{"compound": "Au3In2", "space_group": "No. 70", "method": "DFT (r2SCAN)", "ΔH_f [eV atom⁻¹]": -0.15}
{"compound": "AgF2H", "space_group": "No. 166", "system": "(0001) in-plane biaxial strain of +2%", "method": "DFT (PBEsol)", "electron band mass [mₑ]": 0.55}
{"compound": "GaB2N2As", "space_group": "Fmm2", "system": "on the lattice of AlB2N2As", "method": "r²SCAN+rVV10", "electron band mass [mₑ]": 0.32}
{"compound": "MoCo2B4", "space_group": "No. 71", "lab value": "a = 3.013, b = 3.072, c = 12.524 Å (single crystal, 293 K, single-crystal X-ray diffraction, on the paper's own axes)", "method": "DFT (PBEsol)", "density ρ [g cm⁻³]": 7.607, "average nearest-neighbour interatomic distance [Å]": 1.922, "length of lattice vector a [Å]": 3.004, "unit-cell edge length b [Å]": 3.027, "length of lattice vector c [Å]": 12.34, "⟨d⟩ from the Co site to its 7 NNs [Å]": 2.109}
{"compound": "OsReO6", "system": "2D form, +1.6% in-plane biaxial strain", "method": "DFT (r2SCAN)", "remark": "doubtful: two programs disagree under PBEsol", "strain energy E_s [meV per atom]": 9.257}
{"compound": "MgZn2Te3", "space_group": "No. 8", "method": "DFT (PBEsol)", "ΔH_f [eV atom⁻¹]": -0.52}
{"compound": "Cs2PdH6", "space_group": "Fm-3m", "method": "DFT (PBEsol)", "softest optical mode frequency at q = 0 (negative if unstable) [1/cm]": 56.94, "average electronic part of the relative permittivity": 2.901, "directionally averaged long-wavelength refractive index": 1.703, "birefringence n_∥ − n_⊥ relative to the optic axis": 0.000}
{"compound": "CuPdCo2O4", "space_group": "P2/m", "method": "WC", "remark": "doubtful: it includes the strain energy of another functional's geometry", "ΔH_f [eV atom⁻¹]": -0.92}
{"compound": "BaMoSbO6", "space_group": "No. 163", "method": "PET-OMat-S (machine-learned potential)", "shear modulus (VRH average) [GPa]": 32.58, "VRH-averaged elastic modulus E [GPa]": 86.64, "elastic stiffness constant C11 [GPa]": 174.3, "elastic stiffness constant C12 [GPa]": 105.6, "elastic stiffness constant C13 [GPa]": 42.71, "elastic stiffness constant C33 [GPa]": 96.93}
{"compound": "alpha-TeO2", "lab value": "smallest direct gap = 3.79 eV (alpha-TeO2 (paratellurite), powder, diffuse reflectance spectroscopy)", "method": "WC", "calculated minimum direct energy gap [eV]": 2.991}
{"compound": "SiSn", "space_group": "I-4", "system": "-0.8% biaxial strain in the (001) plane", "method": "evGW@r²SCAN", "calculated minimum direct energy gap [eV]": 1.449}
{"compound": "Sc2Pt6B", "space_group": "No. 225", "method": "DFT (LDA)", "remark": "doubtful: it includes the strain energy of another functional's geometry", "ΔH_f [eV atom⁻¹]": -0.98}
{"compound": "C7H5BrS2", "space_group": "No. 4", "method": "rVV10", "orientationally averaged effective hole mass (harmonic average) [mₑ]": 2.411}
{"compound": "Co2Si", "space_group": "P63/mmc", "method": "WC", "D(E) averaged from about 0.2 eV below to about 0.2 eV above E_F [states/eV per atom]": 0.837}
{"compound": "Li3MgCr2Pd18", "space_group": "No. 107", "method": "DFT (PBEsol)", "remark": "not the ground state", "magnetization M [μB/atom]": 0.24}
{"compound": "ordered TiIn0.8Ga0.2", "space_group": "No. 123", "system": "ε = +3% along [110], all other strain components zero", "method": "DFT (r2SCAN)", "average nearest-neighbour interatomic distance [Å]": 2.923, "shortest Ti–X distance (X in the first shell) [Å]": 2.768, "longest Ti–neighbour distance in the first coordination sphere [Å]": 3.084}